{"formula": "La2Al2I", "sg": "P6_3/mmc", "xc": "revPBE+D3(BJ)", "D(E) averaged from about 0.4 eV below to about 0.4 eV above E_F [states/eV per atom]": 0.498}
{"formula": "HfTaC2", "sg": "P4/mmm", "experiment": "HfTaC2 (alloy, Fm-3m): Young's modulus 559.3 GPa", "xc": "PBEsol", "D(E) averaged from about 0.4 eV below to about 0.4 eV above E_F [states/eV per atom]": 0.262, "modulus of rigidity (Hill average) [GPa]": 216.0, "Young's modulus (Voigt–Reuss–Hill average) [GPa]": 522.8, "elastic constant C11 [GPa]": 570.6, "elastic constant C12 [GPa]": 202.9, "elastic constant C13 [GPa]": 125.1}
{"formula": "ThIrGa", "sg": "P31m", "case": "Ag substituting for Ir (next to 3 Ga and 6 Th), 1 in 9", "xc": "r2SCAN", "D(E) averaged from about 0.4 eV below to about 0.4 eV above E_F [states/eV per atom]": 0.573}
{"formula": "LiLaIn3Ga3", "sg": "P-4m2", "xc": "r2SCAN", "D(E) averaged from about 0.4 eV below to about 0.4 eV above E_F [states/eV per atom]": 0.420, "E_mix (ref. LiLaIn6 and LiLaGa6, both P4/mmm) [meV/atom]": 19.12}
{"formula": "Hf2Zr2CN2", "sg": "R3m", "case": "neutral Hf(i), simulation box of 28 atoms", "xc": "rSCAN", "D(E) averaged from about 0.4 eV below to about 0.4 eV above E_F [states/eV per atom]": 0.318}
{"formula": "PtCoO2 delafossite", "case": "Bi(Co), 1 out of 7", "xc": "r2SCAN", "D(E) averaged from about 0.4 eV below to about 0.4 eV above E_F [states/eV per atom]": 0.303}
{"formula": "Hf2Pd", "sg": "I4/mmm", "xc": "PW91", "D(E) averaged from about 0.4 eV below to about 0.4 eV above E_F [states/eV per atom]": 0.677}
{"formula": "Hf3TiC4", "sg": "Pmmm", "xc": "PBE", "D(E) averaged from about 0.4 eV below to about 0.4 eV above E_F [states/eV per atom]": 0.147}
{"formula": "VMo3N4", "sg": "P-3m1", "case": "biaxially strained by -1% in the (0001) plane", "xc": "AM05+SOC", "D(E) averaged from about 0.4 eV below to about 0.4 eV above E_F [states/eV per atom]": 0.409}
{"formula": "Bi2P2Te2S", "sg": "P2/m", "xc": "AM05", "D(E) averaged from about 0.4 eV below to about 0.4 eV above E_F [states/eV per atom]": 0.364}
{"formula": "HfZrTiSe6", "sg": "P3m1", "case": "Br(Se) (site 5 of 6), x_Br = 4.17%", "xc": "PBE+D3(BJ)", "D(E) averaged from about 0.4 eV below to about 0.4 eV above E_F [states/eV per atom]": 0.251}
{"formula": "Nb2W2Se5Te3", "sg": "P3m1", "case": "Sb(Te) (site 1 of 3), 1 out of 9", "xc": "PBE+D3(BJ)", "remark": "doubtful", "D(E) averaged from about 0.4 eV below to about 0.4 eV above E_F [states/eV per atom]": 0.548}